Computed values

| Formula | Symmetry | System | experiment | Functional | Remark | Result |
|---|---|---|---|---|---|---|
| Pd8AgZn2 | C2/m | (100) surface, 6.5 Å film | - | r2SCAN | - | vacuum work function 4.72 eV |
| Cl$_{4}$NaOOs | C2/m | isolated sheet, 2L | - | r²SCAN+D3(BJ) | doubtful | cleaving energy 0.25 J/m² |
| C$_{5}$Ti$_{4}$Zr$_{2}$ | R$\bar{3}$m | - | - | r2SCAN | - | lattice constant a 3.464 Å; lattice parameter c 40.50 Å |
| Cd4HgS2Se3 | Cm | - | - | PET-MAD-S 1.6 (machine-learned potential) | - | ΔH$_{f}$ -0.67 eV per atom |
| Cs2TlAs | Amm2 | - | - | r2SCAN | - | ΔH$_{f}$ -0.43 eV per atom |
| NiSb2 | Pa-3 | (001) surface, 12.4 Å film | - | PBEsol | - | E$_{surf}$ 0.69 J/m² |
| BaO$_{4}$SrV | Cmcm | - | - | vdW-DF | - | magnetization M 0.13 μB per atom |
| BBaPRu$_{2}$ (100) surface | I4mm | 6.0-Å-thick slab | - | HSE06 | - | computed VBM–CBM gap 0.00 eV |
| C$_{4}$NbTa$_{2}$Ti (100) surface | I$\bar{4}$m2 | 8.8-Å-thick slab | - | r2SCAN | - | vacuum work function 3.51 eV |
| Ti5Si3O | P63/mcm | - | - | r2SCAN | - | mean density of states in a window of roughly ±0.4 eV centred on E$_{F}$ 0.503 states/eV per atom |
| L21 PrAu2In | - | - | volume = 21.95 Å³/atom (diffraction) | LDA+U | - | mean atomic volume 21.1 A^3/atom |
| TaPt3Se8 | P-3m1 | P substituting for Se (site 2 of 4), 1 in 24 | - | OFR2 | - | mean density of states in a window of roughly ±0.4 eV centred on E$_{F}$ 0.304 states/eV per atom |
| Al$_{6}$GaNP$_{6}$ | Cm | point defect Hg$_\text{Al}$ (site 2 of 6), substitution level 1/18 | - | HSE06 | doubtful | substitutional energy 3.01 eV |
| 1T-NbTe2 | P-3m1 | Bi substituting for Nb, 25% Bi | - | rSCAN | - | mean density of states in a window of roughly ±0.4 eV centred on E$_{F}$ 0.549 states/eV per atom |
| Al$_{2}$Te$_{3}$ | I4$_{1}$md | - | Al2Te3 (hexagonal): density = 4.5 g/cm³ (298 K) | HSE06 | - | theoretical density 4.049 g/cm3; average distance from each atom to its closest neighbor 2.601 Å; lattice constant a 7.735 Å; lattice parameter c 11.98 Å; avg. distance from Te to its 2 NNs 2.629 Å |
| Al$_{2}$Cu$_{8}$Ga (100) surface | P$\bar{1}$ | 10.6-Å-thick slab | - | vdW-DF3-opt2 | - | vacuum work function 4.72 eV |
| TiSn3S5Se3 | P1 | neutral Se vacancy (site 1 of 3), 24-atom cell, from the pure elements | - | OFR2 | doubtful: it includes the strain energy of another functional's geometry | E$_{f}$ 1.21 eV |
| AgAl$_{3}$ (110) surface | P4/nmm | 6.1-Å-thick slab | - | r2SCAN | - | mean density of states in a window of roughly ±0.2 eV centred on E$_{F}$ 0.406 states/eV per atom |
| AgLa$_{3}$S$_{7}$Sn | P6$_{3}$ | point defect I$_\text{S}$ (site 3 of 3), substitution level 1/28 | - | HSE06 | - | computed largest eigenvalue gap in the neighborhood of the Fermi level 1.952 eV; computed energy separation between the highest filled and lowest empty states 0.643 eV; total magnetic moment per cell 1 μ_B; maximum spin magnetic moment on a single atom 0.189 μ_B |
| CoNi$_{2}$Si$_{4}$Ti$_{2}$ (11$\bar{2}$0) surface | P3m1 | 7.7-Å-thick slab | - | SevenNet-0 (machine-learned potential) | - | E$_{surf}$ 1.47 J/m² |
| Al$_{4}$CaPt (110) surface | Cmcm | 12.1-Å-thick slab | - | PBEsol | - | E$_{surf}$ 1.37 J/m² |
| Ag$_{3}$Au$_{12}$Cr | P4/mmm | neutral point defect Vac$_\text{Ag}$ (site 1 of 2), 32-site supercell | - | r2SCAN | - | mean density of states in a window of roughly ±0.4 eV centred on E$_{F}$ 0.328 states/eV per atom; spin polarisation in the vicinity of the Fermi level 7.39 %; total magnetic moment per cell 8.934 μ_B; maximum spin magnetic moment on a single atom 4.005 μ_B |
| MgO$_{4}$Y$_{2}$ | Imma | neutral point defect Mg$_\text{Y}$ (6-fold site), 28-site supercell | - | optB86b-vdW | doubtful: the moment doesn't fit the electron count, so bands are partly filled on this k-mesh | total magnetic moment per cell 0.805 μ_B; maximum spin magnetic moment on a single atom 0.080 μ_B |
| Pt2CuAl | P4/mmm | Co substituting for Cu, 1 in 8 | - | PBEsol | - | mean density of states in a window of roughly ±0.4 eV centred on E$_{F}$ 0.351 states/eV per atom; spin polarisation in the vicinity of the Fermi level -31.36 %; total magnetic moment per cell 1.502 μ_B; maximum spin magnetic moment on a single atom 1.460 μ_B |